First-principles data

| Crystal | Space group | Theory | Volume [Å³/atom] | experiment |
|---|---|---|---|---|
| TaCu$_2$RbS$_4$ | Ama2, orthorhombic | r2SCAN meta-GGA | 24 | - |
| SnCs$_2$F$_6$ | Fm$\bar{3}$m, cubic | r2SCAN meta-GGA | 21 | - |
| RhSiP | F$\bar{4}$3m, cubic | DFT (PBEsol) | 15 | - |
| Rh$_3$Lu | Pm$\bar{3}$m, cubic | r²SCAN+rVV10 | 15 | - |
| CsHF$_2$ | Pmn2$_1$, orthorhombic | r2SCAN meta-GGA | 19 | - |
| RbGaF4 | P4/mbm | r²SCAN+rVV10 | 14 | - |
| InTlPo | P$\bar{3}$m1, trigonal | r²SCAN+rVV10 | 34 | - |
| BiRhO | P4/nmm | DFT (PBE) | 17 | - |
| ZrBiSrKO$_6$ | F$\bar{4}$3m, cubic | HSE06 hybrid DFT | 14 | - |
| LiAg<sub>2</sub>IBr<sub>2</sub> | I-4m2 | r²SCAN+rVV10 | 29 | - |
| MgNaH$_3$ | R$\bar{3}$c, rhombohedral | r2SCAN meta-GGA | 11 | MgNaH3 (Pnma): volume = 11.39 Å³/atom (diffraction) |
| ZnCa | Pm$\bar{3}$m, cubic | r2SCAN meta-GGA | 24 | - |
| Sr$_2$LiGe$_3$ | Fmmm, orthorhombic | r2SCAN meta-GGA | 25 | - |
| Fe$_3$TlTe$_3$ | P2$_1$/m, monoclinic | r²SCAN+rVV10 | 24 | Fe3TlTe3 (P63/m): volume = 22.84 Å³/atom (diffraction) |
| Os$_3$Ti$_2$Zr | P4/mmm, tetragonal | r2SCAN meta-GGA | 16 | - |
| InTaSe2 | P63/mmc | r²SCAN+rVV10 | 23 | - |
| AuAgK$_2$Te$_2$ | P2/m, monoclinic | r²SCAN+rVV10 | 33 | - |
| ScInS2Cl2 | P2/c | r2SCAN meta-GGA | 25 | - |
| LuNiAs | F-43m | r²SCAN+rVV10 | 17 | - |
| Tl$_3$BH$_4$Br$_2$ | Imm2, orthorhombic | r²SCAN+rVV10 | 22 | - |
| BaSbSe$_2$I | Cmcm, orthorhombic | DFT (PBE) | 36 | - |
| AgNb$_4$Hf$_3$ | P4/mmm, tetragonal | r2SCAN meta-GGA | 19 | - |
| anti-PbO-type CoSe | - | r2SCAN meta-GGA | 19 | CoSe (P63/mmc): volume = 15.12 Å³/atom (diffraction) |
| Ba$_3$N | P6$_3$/mcm, hexagonal | r²SCAN+rVV10 | 45 | - |